{"formula": "Bi₇O₅F₁₁", "sg": "C2", "xc": "r²SCAN", "computed E_gap [eV]": 4.5, "measured": "band gap = 4.05 eV (UV-vis diffuse reflectance)"}
{"formula": "La₄FeSb₂S₁₀", "sg": "Pbcm", "xc": "B3LYP", "computed E_gap [eV]": 2.5, "measured": "La4FeSb2S10 (phase not stated): optical gap = 1.0 eV"}
{"formula": "Bi12TiO20", "sg": "I23", "case": "on the r2SCAN structure", "xc": "HISS", "computed E_gap [eV]": 4.0, "measured": "band gap = 3.1 eV (sillenite, single crystal)"}
{"formula": "colquiriite-type LiSAF", "xc": "r²SCANh", "computed E_gap [eV]": 9.4, "measured": "optical gap = 10.4 eV (optical absorption edge)"}
{"formula": "NaAlGe", "sg": "P4/nmm", "xc": "SCAN", "computed E_gap [eV]": 0.0}
{"formula": "Gd₃Ga₅O₁₂ garnet", "case": "at the r2SCAN geometry", "xc": "r²SCAN0", "computed E_gap [eV]": 6.3, "measured": "band gap = 5.7 eV (garnet, 298 K)"}
{"formula": "defect chalcopyrite mercury gallium selenide", "case": "structure relaxed with r2SCAN+rVV10", "xc": "B3LYP", "computed E_gap [eV]": 2.1, "measured": "band gap = 1.95 eV (defect chalcopyrite, 298 K)"}
{"formula": "SrMgF4", "sg": "P21", "case": "on the r2SCAN structure", "xc": "B3LYP", "computed E_gap [eV]": 9.3}